Simulation summary

Si2O(SO4)3 (space group R-3c), start: r²SCAN
functional: G0W0 from r2SCAN
smallest direct quasiparticle gap from G0W0 on top of r2SCAN: 10.16 eV
lowest direct bandgap relative to the fundamental bandgap (one-shot GW from r2SCAN): 0.00 eV

trigonal Li$_7$N$_2$F (space group P$\bar{3}$m1), start: r²SCAN
functional: G0W0 from r2SCAN
smallest direct quasiparticle gap from G0W0 on top of r2SCAN: 4.05 eV
lowest direct bandgap relative to the fundamental bandgap (one-shot GW from r2SCAN): 0.69 eV

ScOBr (space group Pmmn)
functional: G0W0 from r2SCAN
smallest direct quasiparticle gap from G0W0 on top of r2SCAN: 6.31 eV
lowest direct bandgap relative to the fundamental bandgap (one-shot GW from r2SCAN): 0.00 eV

WMoO6 (space group P21/c), start: r²SCAN
functional: G0W0 from r2SCAN
smallest direct quasiparticle gap from G0W0 on top of r2SCAN: 3.06 eV
lowest direct bandgap relative to the fundamental bandgap (one-shot GW from r2SCAN): 0.00 eV

monoclinic Tc$_3$Li$_5$O$_{13}$ (space group P2$_1$), start: r²SCAN
functional: G0W0 from r2SCAN
smallest direct quasiparticle gap from G0W0 on top of r2SCAN: 3.00 eV
lowest direct bandgap relative to the fundamental bandgap (one-shot GW from r2SCAN): 0.02 eV

orthorhombic BeCO$_3$ (beryllium carbonate) (space group Pma2), start: r²SCAN
functional: G0W0 from r2SCAN
smallest direct quasiparticle gap from G0W0 on top of r2SCAN: 10.21 eV
lowest direct bandgap relative to the fundamental bandgap (one-shot GW from r2SCAN): 0.24 eV

ScSBr (space group Pmmn)
functional: G0W0 from r2SCAN
smallest direct quasiparticle gap from G0W0 on top of r2SCAN: 3.93 eV
lowest direct bandgap relative to the fundamental bandgap (one-shot GW from r2SCAN): 0.03 eV

rhombohedral BTO
functional: G0W0 from r2SCAN
smallest direct quasiparticle gap from G0W0 on top of r2SCAN: 4.65 eV
lowest direct bandgap relative to the fundamental bandgap (one-shot GW from r2SCAN): 0.40 eV
experimental value: BaTiO3 (P4mm): smallest direct gap = 3.05 eV (298 K, optical absorption)

Sr2Sb2O2Se3 (space group C2/m), start: r²SCAN
functional: G0W0 from r2SCAN
smallest direct quasiparticle gap from G0W0 on top of r2SCAN: 1.58 eV
lowest direct bandgap relative to the fundamental bandgap (one-shot GW from r2SCAN): 0.09 eV
experimental value: Sr2Sb2O2Se3 (P21/c): optical gap = 1.72 eV (at an unstated temperature, by diffuse reflectance, on a powder)

LiBePO4 (space group Pna21)
functional: G0W0 from r2SCAN
smallest direct quasiparticle gap from G0W0 on top of r2SCAN: 10.28 eV
lowest direct bandgap relative to the fundamental bandgap (one-shot GW from r2SCAN): 0.08 eV

rhombohedral YLiSe$_2$ (space group R$\bar{3}$m), start: r²SCAN
functional: G0W0 from r2SCAN
smallest direct quasiparticle gap from G0W0 on top of r2SCAN: 4.23 eV
lowest direct bandgap relative to the fundamental bandgap (one-shot GW from r2SCAN): 1.25 eV

dolomite (calcium magnesium carbonate), start: r²SCAN
functional: G0W0 from r2SCAN
smallest direct quasiparticle gap from G0W0 on top of r2SCAN: 9.65 eV
lowest direct bandgap relative to the fundamental bandgap (one-shot GW from r2SCAN): 0.57 eV

rhombohedral Mg$_2$AcRbS$_4$ (space group R$\bar{3}$m)
functional: G0W0 from r2SCAN
smallest direct quasiparticle gap from G0W0 on top of r2SCAN: 4.75 eV
lowest direct bandgap relative to the fundamental bandgap (one-shot GW from r2SCAN): 0.15 eV

tetragonal β-bismuth(III) oxide, start: r²SCAN
functional: G0W0 from r2SCAN
smallest direct quasiparticle gap from G0W0 on top of r2SCAN: 2.72 eV
lowest direct bandgap relative to the fundamental bandgap (one-shot GW from r2SCAN): 0.02 eV
experimental value: band gap = 2.58 eV (β, tetragonal)

orthorhombic VAgRb$_2$Se$_4$ (space group Fddd), start: r²SCAN
functional: G0W0 from r2SCAN
smallest direct quasiparticle gap from G0W0 on top of r2SCAN: 1.90 eV
lowest direct bandgap relative to the fundamental bandgap (one-shot GW from r2SCAN): 0.15 eV

cotunnite-type tin(II) chloride
functional: G0W0 from r2SCAN
smallest direct quasiparticle gap from G0W0 on top of r2SCAN: 4.98 eV
lowest direct bandgap relative to the fundamental bandgap (one-shot GW from r2SCAN): 0.22 eV
experimental value: band gap = 3.9 eV (300 K, diffuse reflectance)

zircon-type dysprosium vanadate
functional: G0W0 from r2SCAN
remark: 4f levels left out
smallest direct quasiparticle gap from G0W0 on top of r2SCAN: 5.20 eV
lowest direct bandgap relative to the fundamental bandgap (one-shot GW from r2SCAN): 0.00 eV
experimental value: band gap = 3.65 eV (powder, diffuse reflectance)

orthorhombic PdK$_2$As$_2$ (space group Cmcm), start: r²SCAN
functional: G0W0 from r2SCAN
smallest direct quasiparticle gap from G0W0 on top of r2SCAN: 1.31 eV
lowest direct bandgap relative to the fundamental bandgap (one-shot GW from r2SCAN): 0.00 eV

Li2SiAs2 (space group P212121), start: r²SCAN
functional: G0W0 from r2SCAN
smallest direct quasiparticle gap from G0W0 on top of r2SCAN: 2.31 eV
lowest direct bandgap relative to the fundamental bandgap (one-shot GW from r2SCAN): 0.00 eV

tetragonal NaBF$_4$ (sodium fluoroborate) (space group I$\bar{4}$2m)
functional: G0W0 from r2SCAN
smallest direct quasiparticle gap from G0W0 on top of r2SCAN: 14.46 eV
lowest direct bandgap relative to the fundamental bandgap (one-shot GW from r2SCAN): 0.65 eV

tetragonal TaBr$_4$F (space group I4/m)
functional: G0W0 from r2SCAN
smallest direct quasiparticle gap from G0W0 on top of r2SCAN: 3.80 eV
lowest direct bandgap relative to the fundamental bandgap (one-shot GW from r2SCAN): 0.06 eV

double perovskite barium indium tantalate, start: r²SCAN
functional: G0W0 from r2SCAN
smallest direct quasiparticle gap from G0W0 on top of r2SCAN: 6.42 eV
lowest direct bandgap relative to the fundamental bandgap (one-shot GW from r2SCAN): 0.02 eV

monoclinic Cl$_2$O$_3$ (dichlorine trioxide) (space group P2$_1$), start: r²SCAN
functional: G0W0 from r2SCAN
smallest direct quasiparticle gap from G0W0 on top of r2SCAN: 4.95 eV
lowest direct bandgap relative to the fundamental bandgap (one-shot GW from r2SCAN): 0.01 eV

trigonal Li$_2$TiO$_3$ (lithium metatitanate) (space group P3$_1$12)
functional: G0W0 from r2SCAN
smallest direct quasiparticle gap from G0W0 on top of r2SCAN: 4.76 eV
lowest direct bandgap relative to the fundamental bandgap (one-shot GW from r2SCAN): 0.17 eV

InPS4 (space group I-4), start: r²SCAN
functional: G0W0 from r2SCAN
smallest direct quasiparticle gap from G0W0 on top of r2SCAN: 4.09 eV
lowest direct bandgap relative to the fundamental bandgap (one-shot GW from r2SCAN): 0.19 eV
experimental value: band gap = 3.44 eV

tetragonal SrZrO3 (space group I4/mcm)
functional: G0W0 from r2SCAN
smallest direct quasiparticle gap from G0W0 on top of r2SCAN: 5.89 eV
lowest direct bandgap relative to the fundamental bandgap (one-shot GW from r2SCAN): 0.08 eV

orthorhombic potassium fluoroborate
functional: G0W0 from r2SCAN
smallest direct quasiparticle gap from G0W0 on top of r2SCAN: 13.81 eV
lowest direct bandgap relative to the fundamental bandgap (one-shot GW from r2SCAN): 0.03 eV

orthorhombic ordered Sr$_{0.5}$Ca$_{0.5}$SO$_4$ (space group Amm2), start: r²SCAN
functional: G0W0 from r2SCAN
smallest direct quasiparticle gap from G0W0 on top of r2SCAN: 9.88 eV
lowest direct bandgap relative to the fundamental bandgap (one-shot GW from r2SCAN): 0.41 eV

cubic sodium tetraselenophosphate (space group I$\bar{4}$3m), start: r²SCAN
functional: G0W0 from r2SCAN
smallest direct quasiparticle gap from G0W0 on top of r2SCAN: 2.97 eV
lowest direct bandgap relative to the fundamental bandgap (one-shot GW from r2SCAN): 0.00 eV

monoclinic BeB$_3$O$_5$F (space group Pc), start: r²SCAN
functional: G0W0 from r2SCAN
smallest direct quasiparticle gap from G0W0 on top of r2SCAN: 11.76 eV
lowest direct bandgap relative to the fundamental bandgap (one-shot GW from r2SCAN): 0.40 eV

monoclinic YAsOSe$_2$ (space group C2/c)
functional: G0W0 from r2SCAN
smallest direct quasiparticle gap from G0W0 on top of r2SCAN: 1.53 eV
lowest direct bandgap relative to the fundamental bandgap (one-shot GW from r2SCAN): 0.00 eV

monoclinic BPO$_4$ (boron phosphate) (space group P2/c)
functional: G0W0 from r2SCAN
smallest direct quasiparticle gap from G0W0 on top of r2SCAN: 11.10 eV
lowest direct bandgap relative to the fundamental bandgap (one-shot GW from r2SCAN): 0.08 eV